DFT results

SevenNet-l3i5 (machine-learned potential) predicts that Al4Sc3Ge2 (No. 189) (remark: without LO-TO splitting) has a maximum zone-center phonon frequency (no LO-TO splitting) of 382 cm^-1.
Experiment gives unstrained SiC (4H, P63mc) a static permittivity of 10.1 (298 K). r2SCAN predicts that 21R-silicon carbide (+2.4% strain applied along the [1-100] axis) has a static ε_r of 10.0.
HSE12s predicts that AlNbSc2C (No. 123) (lattice fixed to that of Sc2ZrAlC) has a computed electronic band gap of 0.00 eV.
r2SCAN gives WIn6O12 (No. 148) ((0001) in-plane biaxial strain of +1.5%) a static ε_r of 43.4.
Experiment gives CuPd (Pm-3m) a band gap of 0 eV (metallic, no gap). sX-LDA gives B2 CuPd a computed electronic band gap of 0.00 eV.
N12 predicts that Ag2Na2SeTe (No. 187) (remark: without LO-TO splitting) has a maximum zone-center phonon frequency (no LO-TO splitting) of 182 cm^-1.
MGGAC gives Al2Ga2InP5 (No. 44) (remark: doubtful) a m_e* of 0.39 m_e.
r2SCAN predicts that GaCr2 (No. 139) has a min. optical phonon freq. at Γ (imag. as negative) of 217.6 cm^-1.
PBEsol predicts that Pb4SrSe5 (No. 71) has a Debye temperature derived from elastic moduli of 208.7 K.
HSE06 gives IrBaAsO6 (No. 149) an atomic volume of 14.3 Å^3/atom.
PBEsol gives Mg4SbPN6 (No. 8) a ΔH_f of -0.71 eV/atom.
PET-MAD-S 1.6+D3(BJ) (machine-learned potential) gives NaAsTe2 (No. 160) a G_VRH of 15.75 GPa, a Young's modulus (Voigt–Reuss–Hill average) of 41.24 GPa, an elastic stiffness constant C11 of 61.21 GPa, an elastic stiffness constant C12 of 24.90 GPa, an elastic stiffness constant C13 of 21.52 GPa and an elastic stiffness constant C33 of 66.03 GPa.